Computed values

1. NiTi [P2<sub>1</sub>/m], under biaxial strain of -1.5% in the (010) plane: DFT (PBE) (remark: without LO-TO splitting) ω<sub>max</sub>(Γ) 249 cm^-1
2. w-boron nitride [P6<sub>3</sub>mc], (0001)-plane biaxial strain: +1.5%, cell clamped out of plane: PET-OMAD-S (machine-learned potential) (remark: without LO-TO splitting) ω<sub>max</sub>(Γ) 1099 cm^-1 [measured: unstrained BN (hexagonal layered (h-BN), P63/mmc): highest zone-centre phonon 1365 cm⁻¹ (powder, Raman spectroscopy)]
3. argutite (germanium(IV) oxide): MACE-MPA-0 (machine-learned potential) (remark: without LO-TO splitting) ω<sub>max</sub>(Γ) 775 cm^-1 [measured: highest zone-centre phonon 870 cm⁻¹ (rutile, single crystal, nonpolarized backscattering Raman)]
4. InBP2 [R3m]: PBE+D3 (remark: without LO-TO splitting) ω<sub>max</sub>(Γ) 721 cm^-1
5. Sr<sub>2</sub>CaTi<sub>2</sub>O<sub>7</sub> [I4mm]: rigid-ion Morse (force field) (remark: without LO-TO splitting) ω<sub>max</sub>(Γ) 709 cm^-1
6. matlockite-type CaFCl: DFT (PBE) (remark: without LO-TO splitting) ω<sub>max</sub>(Γ) 328 cm^-1
7. KZn2 [Fd-3m]: DFT (PBE) (remark: without LO-TO splitting) ω<sub>max</sub>(Γ) 137 cm^-1
8. wurtzite GaSb [P63mc], +1.2% uniaxial strain along [11-20]: SevenNet-l3i5 (machine-learned potential) (remark: without LO-TO splitting) ω<sub>max</sub>(Γ) 175 cm^-1 [measured: GaSb (F-43m): highest zone-centre phonon 226 cm⁻¹ (by Raman scattering, on a bulk sample)]
9. Zr<sub>2</sub>RuNb<sub>2</sub>N<sub>5</sub> [R3m]: PET-OMAD-S (machine-learned potential) (remark: without LO-TO splitting) ω<sub>max</sub>(Γ) 626 cm^-1
10. ordered W<sub>0.5</sub>Mo<sub>0.5</sub>S<sub>2</sub> [P-6m2], under 1.5 GPa pressure: SevenNet-0+D3(BJ) (machine-learned potential) (remark: without LO-TO splitting) ω<sub>max</sub>(Γ) 435 cm^-1
11. TiRu [P4/nmm]: PET-OMat-S (machine-learned potential) (remark: without LO-TO splitting) ω<sub>max</sub>(Γ) 282 cm^-1
12. diamond cubic elemental silicon: Tersoff (force field) (remark: without LO-TO splitting) ω<sub>max</sub>(Γ) 536 cm^-1 [measured: highest zone-centre phonon 520 cm⁻¹ (diamond cubic, single crystal, micro-Raman)]